Simulation summary

Compound, Symmetry, Case, measured, Method, Remark, Result
trigonal Cd3S2Se, "P3m1, trigonal", -, -, PET-MAD-S 1.6 (machine-learned potential), -, formation energy -0.8 eV per atom
ordered InS0.5Se0.5, -, two-dimensional crystal, -, PBE+D3(BJ), doubtful, electron affinity 4.7 eV
Ta2N, P-31m, "neutral H interstitial, 27-atom cell, Ta-rich", -, DFT-PBEsol, -, formation energy 0.1 eV
HfZrSi2O8, P-4m2, -, -, DFT-r2SCAN, -, lattice constant a 3.718 Å; lattice constant c 9.801 Å
silicon nitride, -, "thin (0001)-oriented layer, about 7 Å thick", -, DFT-r2SCAN, -, ionization energy 6.0 eV
trigonal Pb2MgBr6, "P-31m, trigonal", -, -, DFT (LDA), -, hole mass (harmonic mean over directions) 0.557 m_e
orthorhombic ZnCd2Te3(0 1 0), "Imm2, orthorhombic", 6.7 Å film, -, RPBE, -, calculated band gap 1.7 eV
monoclinic GeSi2N4, "Pm, monoclinic", "Al(Si) (site 1 of 4), 1 in 8", -, DFT-PBEsol, -, lattice constant a 7.811 Å; lattice constant b 2.983 Å; lattice constant c 7.814 Å; mean distance from the doped site to its 4 nearest neighbours 1.840 Å; change in volume per atom 1.631 %
rhombohedral Ti2CN, "R-3m, rhombohedral", "O(N), 1 in 7", -, DFT-PBE, doubtful: it includes the strain energy of another functional's geometry, substitution energy -1.8 eV
hexagonal Ba2H3NSe6, "P-62m, hexagonal", -, -, DFT-PBE, doubtful: the gap is so narrow that the bands may be inverted, hole mass (harmonic mean over directions) 1.060 m_e
rhombohedral CdPb4STe4(11-20), "R3m, rhombohedral", 6.6 Å film, -, DFT-r2SCAN, -, mean distance to the nearest neighbour 2.854 Å; distance between the film's outermost nuclei 4.672 Å; shortest distance between two atoms 2.643 Å
KYS2, R-3m, "P substituting for S, 1 in 26", -, DFT-r2SCAN, -, net spin moment of the cell 1 μB; largest spin moment on one atom 0.448 μB
monoclinic Sb2SSeTe(0 1 0), "P21/m, monoclinic", 6.1 Å film, -, HSEsol, doubtful: the cell's symmetry or starting geometry may have kept it from a lower structure, calculated band gap 0.2 eV
rutile germanium dioxide(1 1 0), "P42/mnm, tetragonal", 9.5 Å film, "bulk GeO2 (rutile, P42/mnm): band gap 4.68 eV (10 K, optical absorption)", DFT-PBE, -, calculated band gap 1.2 eV
orthorhombic titanium monosilicide(1 0 0), "Cmmm, orthorhombic", 7.2 Å film, -, DFT-PBE, -, work function 4.0 eV
AlGaN2, P3m1, "neutral H interstitial, 36-atom cell", -, PBE+D3(BJ), doubtful, net spin moment of the cell 0.926 μB
hexagonal dinickel germanide(11-20), "P63/mmc, hexagonal", 6.0 Å film, -, DFT-PBEsol, -, surface energy 1.6 J/m²
face-centered cubic rhodium, -, "Au(Rh), 1 in 27", -, DFT-PBEsol, -, density of states within about 0.4 eV of the Fermi level 1.394 states/eV per atom
akimotoite (MgSiO3), R-3, "(0001) surface, 4.6 Å film", -, DFT-PBE, -, ionization energy 4.5 eV
trigonal Ag2BaS2(11-20), "P-3m1, trigonal", 8.8 Å film, -, DFT-PBE, -, surface energy 0.4 J/m²
wurtzite MgO, P63mc, -, "MgO (Fm-3m): formation enthalpy -601.23 kJ/mol (298 K, combustion calorimetry)", DFT (LDA), doubtful: it includes the strain energy of another functional's geometry, formation energy -2.9 eV per atom
CdI2-type tin diselenide, -, -, volume 25.73 Å³/atom (diffraction), SevenNet-0+D3(BJ) (machine-learned potential), -, volume 25 Å³ per atom
wurtzite magnesium selenide, -, -, -, DFT (LDA), -, elastic constant C44 13.93 GPa; Poisson's ratio (Hill average) 0.367; longitudinal speed of sound in a polycrystal 4.571 km/s; transverse speed of sound in a polycrystal 2.095 km/s; elastic Debye temperature 237.5 K
Zr2Nb3CN4, Cm, "neutral Nb-on-Zr antisite (next to 6 N), 30-atom cell, from the pure elements", -, DFT-r2SCAN, doubtful: it includes the strain energy of another functional's geometry, formation energy 1.6 eV